First-principles data

At the DFT (PBEsol) level, zinc-blende hafnium monocarbide (space group F-43m) (+1.2% uniaxial strain along [111]) shows an average volume per atom of 16 Å³ per atom.
According to DFT (PBE), germanium oxide (space group Cc) (-0.75% biaxial strain in the (001) plane) has an electron effective mass of 0.50 m₀.
According to DFT (PBEsol), ordered AlP0.5Sb0.5 (space group R3m) (at 4 GPa) has a lowest ω_opt(Γ) (< 0 if imaginary) of 59.98 1/cm.
According to DFT (PBEsol), Be12Cr (space group I4/mmm) has a net magnetization of 0.1 μB/atom. In experiments on it, the saturation moment per atom is 0.023 μB (Mn12Th type).
According to PW91, PdInSi (space group I4mm) (on the lattice of AuInSi) has a mean density of states in a window of roughly ±0.2 eV centred on EF of 0.432 states/eV per atom and an average Fermi velocity of 8.501 10⁵ m/s.
According to MACE-MPA-0 (machine-learned potential), RuMoN2 (space group P-3m1) has a Voigt–Reuss–Hill shear modulus of 113.6 GPa, a modulus of elasticity (Hill average) of 302.5 GPa, a C11 of 450.7 GPa, a C12 of 256.3 GPa, a C13 of 176.4 GPa and a C33 of 580.1 GPa.
At the DFT (r2SCAN) level, a sheet of HfZrSiGeTe8 (+2% uniaxial strain along a shortest lattice vector) shows a calculated band gap Eg of 1.0 eV.
According to DFT (r2SCAN), LiAsSe2 (space group P4/mmm) (remark: doubtful: it includes the strain energy of another functional's geometry) has a heat of formation of -0.5 eV atom⁻¹.
At the DFT (PBEsol) level, CaZn2O3 (space group R3) (at 5 GPa) shows an electron effective mass of 0.24 m₀.
At the DFT (PBE) level, ScSb5O12 (space group R-3m) (remark: doubtful) shows a directionally averaged hole effective mass (harmonic mean) of 2.801 m₀.
At the DFT (LDA) level, geikielite (MgTiO3) (space group R-3) shows a B0 of 188 GPa. Measurements on it find a bulk modulus of 161 GPa (single crystal, high-pressure single-crystal X-ray diffraction).
At the PBE+D3(BJ) level, W3SnS3Se5 (space group P3m1) shows an average volume per atom of 20 Å³ per atom.
At the DFT (LDA) level, CoNiSbI (space group P3m1) (remark: doubtful: it includes the strain energy of another functional's geometry) shows a heat of formation of 0.1 eV atom⁻¹.
According to DFT (PBEsol), TaSiCSn (space group Pmm2) (at 20 GPa) has a calculated band gap Eg of 0.0 eV.
According to PBE+D3(BJ), HfPtSe4 (space group P2/m) (-0.8% biaxial strain in the (100) plane) has an average volume per atom of 22 Å³ per atom.
According to DFT (PBEsol), In5PBiSb3 (space group R3m) has a calculated band gap Eg of 0.0 eV.
According to LAK, α-quartz silicon dioxide (space group P3221) (-0.5% biaxial strain in the (0001) plane) has a calculated band gap Eg of 6.6 eV. In the lab, unstrained SiO2 (hexagonal, P3121) shows a band gap of 8.9 eV (direct).
At the DFT (r2SCAN) level, TaZr2W4Al (space group P4/mmm) shows a ρ_calc of 13.39 g cm⁻³, an avg. NN distance rNN of 2.810 Å, an a-axis lattice constant of 4.646 Å, a lattice parameter c of 6.466 Å and an average Zr-site bond length (8 nearest neighbors) of 2.831 Å.
According to SevenNet-0+D3(BJ) (machine-learned potential), InAlO3 (space group C2/m) has a heat of formation of -2.3 eV atom⁻¹.
At the DFT (PBEsol) level, a sheet of SnGeS4 shows a heat of formation of -0.3 eV atom⁻¹.
At the optB88-vdW level, CuGaSiO4 (space group Cc) (+3% biaxial strain in the (001) plane) shows a directionally averaged hole effective mass (harmonic mean) of 2.883 m₀.
At the PET-OMAD-S (machine-learned potential) level, PbCdSSe (space group R3m) shows a lowest ω_opt(Γ) (< 0 if imaginary) of 20.74 1/cm.
According to DFT (PBEsol), rutile TiO2 (space group P42/mnm) (+2.4% biaxial strain in the (001) plane) has an average volume per atom of 11 Å³ per atom. When unstrained TiO2 (P42/mnm) is measured, the volume is 10.39 Å³/atom (300 K, diffraction).
According to DFT (PBEsol), RuSi (space group P213) (on the lattice of FeSi) (remark: without LO-TO splitting) has an ω_max(Γ) of 570 1/cm.
At the MACE-MPA-0 (machine-learned potential) level, TiInN2 (space group C2/m) (remark: without LO-TO splitting) shows an ω_max(Γ) of 491 1/cm.
At the DFT (PBE) level, CsRbMg2F6 (space group P-6m2) shows a heat of formation of -3.2 eV atom⁻¹.
According to DFT (PBE), alpha-Sn (space group Fd-3m) has an average volume per atom of 37 Å³ per atom. In experiments on it, the volume is 34.19 Å³/atom (diffraction).
According to DFT (PBEsol), W2MoO9 (space group Cmmm) (+2.25% shear strain between [001] and [010]) has an avg. NN distance rNN of 1.901 Å, a minimum first-shell distance around O of 1.897 Å and a maximum first-shell bond length around oxygen of 1.908 Å.
According to MS2, a 2D sheet of platinum(IV) sulfide has an electron affinity χ of 4.5 eV.
At the PBE+D3 level, ordered GaSe0.75S0.25 (space group P3m1) shows an average volume per atom of 25 Å³ per atom.
At the rVV10 level, Ge2BiInS5 (space group P3m1) shows a B0 of 42 GPa.
According to DFT (PBEsol), BaSnTi2O6 (space group P4/mmm) (remark: without LO-TO splitting) has an ω_max(Γ) of 699 1/cm.